DFT results

Q: What does r2SCAN give for a (110)-oriented surface of Ir5Mo4Mg (P4/mmm) (7.8 Å thick film) (remark: doubtful)?
A: The average DOS within approximately ±0.2 eV of the Fermi level is 0.846 states/eV per atom.

Q: What does HSE06 give for an O_S center in AgSbS (Pnma) (1 in every 8 substituted)?
A: The calculated largest spacing between adjacent energy levels near the Fermi level is 0.798 eV and the calculated occupied-unoccupied gap is 0.798 eV.

Task: estimate the r2SCAN result for a P_O center (3-fold site) in SnZn2O4 (Cmmm) (1 in every 16 substituted).
Answer: a-axis length 5.691 Å, lattice parameter b 9.208 Å, c-axis lattice parameter 3.301 Å, mean dopant–neighbour distance over the 3 closest atoms 2.042 Å and relative variation of the volume per atom 5.040 %

Task: estimate the PET-OMAD-S (machine-learned potential) result for Zn6S5Se (C222).
Answer: formation energy -0.80 eV per atom

Q: What does PBEsol+D3 give for a (11-20)-oriented surface of AuCsF6 (R-3m) (4.0 Å thick film)?
A: The valence band maximum below the vacuum level is 8.44 eV.

Q: What does PBEsol give for a v_Te (q = 0) center (site 2 of 2) in Y6Si2SbTe3 (P-1) (36-atom supercell, elemental reference states)?
A: The formation energy E_f is 3.91 eV.

Task: estimate the HSE06 result for an As_Se center (site 3 of 3) in a sheet of ordered ZrS0.5Se1.5 (1 in every 18 substituted) (remark: doubtful: the k-mesh, or the interpolation on it, may be too coarse).
Answer: calculated largest spacing between adjacent energy levels near the Fermi level 1.064 eV

Task: estimate the r2SCAN result for cubic CoO (Fm-3m).
Answer: net spin moment 1.50 Bohr magnetons per atom

Task: estimate the PBEsol result for ordered Zn0.5Hg0.5Se0.125S0.125Te0.75 (Cm).
Answer: average S nearest-neighbor distance 2.313 Å and average Se nearest-neighbor distance 2.428 Å

Task: estimate the PBEsol result for CuIrBa (C2/m).
Answer: bulk modulus 65 GPa

In experiments on ZnSr2Ge2OS6 (P-421m), the volume is 22.92 Å³/atom (293 K, diffraction).
Task: estimate the HSE06 result for melilite-type ZnSr2Ge2OS6.
Answer: volume per atom 23.2 Å³ per atom

Q: What does r2SCAN give for Li substituting for Mg (next to 12 Mg) in Mg14YMn (P-6m2) (1 in 42)?
A: The average DOS within approximately ±0.4 eV of the Fermi level is 0.473 states/eV per atom, the spin polarization near the Fermi level is -10.97 %, the total magnetic moment per cell is 14.34 μ_B and the largest atomic spin magnetic moment is 4.180 μ_B.

Task: estimate the PBEsol result for a neutral Rh vacancy in Mg4RhNi (P4/mmm) (24-atom cell).
Answer: average DOS within approximately ±0.4 eV of the Fermi level 0.453 states/eV per atom

Q: What does PBEsol give for a neutral Ni vacancy in PdNiZn5 (P4/mmm) (28-atom cell)?
A: The average DOS within approximately ±0.4 eV of the Fermi level is 0.361 states/eV per atom.

Task: estimate the PBEsol+DMFT result for MnMg2Se3 (Cm) (remark: not the ground state).
Answer: largest persistent d-electron local moment in the paramagnet 4.828 μ_B and instantaneous d-shell moment (maximum over sites) 4.845 μ_B

Q: What does HSE06 give for Mg2SeTe (I-42d)?
A: The calculated E_gap is 3.22 eV.

Q: What does r2SCAN+rVV10 give for MoOI2Cl2 (P1)?
A: The average DOS within approximately ±0.4 eV of the Fermi level is 0.302 states/eV per atom.

Q: What does r2SCAN+rVV10 give for a Bi_Se center (site 2 of 4) in Zn7S3Se4 (R3m) (1 in every 12 substituted)?
A: The energy of substitution is 3.34 eV.

Task: estimate the HSE06+D3(BJ) result for a Zr_Ta center in 2H-TaS2 (1 in every 8 substituted) (remark: doubtful: the cells may differ in a second way, such as a distortion that only some of them made, so their differences needn't come from the stated change).
Answer: average DOS within approximately ±0.4 eV of the Fermi level 0.378 states/eV per atom

Q: What does PBEsol give for a neutral V vacancy in ZrV4W (F-43m) (24-atom cell, from the pure elements)?
A: The formation energy E_f is 2.57 eV.

Q: What does PET-OMAD-S (machine-learned potential) give for Ba2TeH2 (I4/mmm)?
A: The bulk modulus is 32 GPa.

Task: estimate the HSE06 result for a (110)-oriented surface of AlCoIrHf (F-43m) (4.3 Å thick film) (remark: doubtful: it includes the strain energy of another functional's geometry).
Answer: surface energy γ 2.23 J/m²

Task: estimate the PBEsol result for AuAgCu4Y6 (I4/mmm).
Answer: average DOS within approximately ±0.4 eV of the Fermi level 0.723 states/eV per atom, Hill-averaged Young's modulus 91.60 GPa, maximum phonon frequency at Γ (simulation cell) 166.4 cm^-1 and formation energy referenced to the P4/mmm phases of Y3Cu2Au and Y3Cu2Ag -1.642 meV atom⁻¹

Q: What does HSE06 give for ZnCd2BeS4 (R3m)?
A: The calculated E_gap is 2.66 eV.

Measurements on SnTe (Fm-3m) find a = 6.298 Å (cubic).
Task: estimate the r2SCAN result for rock-salt SnTe (Fm-3m).
Answer: a-axis length 6.370 Å

Task: estimate the HSE06 result for a S_Se (q = 0) center in Cu2Ba2SSe2 (C2/m) (supercell of 28 atoms).
Answer: calculated largest spacing between adjacent energy levels near the Fermi level 2.040 eV and calculated occupied-unoccupied gap 2.040 eV

Q: What does r2SCAN+D3(BJ) give for a sheet of TaTe2 (R3m) (3 layers)?
A: The energy of cleavage is 0.49 J/m².

Q: What does r2SCAN+rVV10 give for Ta substituting for Sc (12-fold site) in Sc6MoAs2 (P-62m) (1 in 18) (remark: doubtful: it includes the strain energy of another functional's geometry)?
A: The energy of substitution is 0.67 eV.

Q: What does r2SCAN give for Ru2CsAsP (Cmcm)?
A: The density ρ is 6.143 g/cm³, the average nearest-neighbor distance is 2.589 Å, the a-axis length is 5.775 Å, the lattice parameter b is 14.26 Å, the c-axis lattice parameter is 5.790 Å and the mean bond length at the As site for 4-fold coordination is 2.423 Å.

Task: estimate the r2SCAN+rVV10 result for In2Ga3Sb5 (F222).
Answer: average DOS within approximately ±0.4 eV of the Fermi level 0.377 states/eV per atom

Task: estimate the PBEsol result for GaCoGe (F-43m).
Answer: bulk modulus 140 GPa

Q: What does LDA give for a Pb_In center (site 2 of 3) in In2Pt3 (P63/mmc) (1 in every 16 substituted) (remark: doubtful: it includes the strain energy of another functional's geometry)?
A: The energy of substitution is 0.98 eV.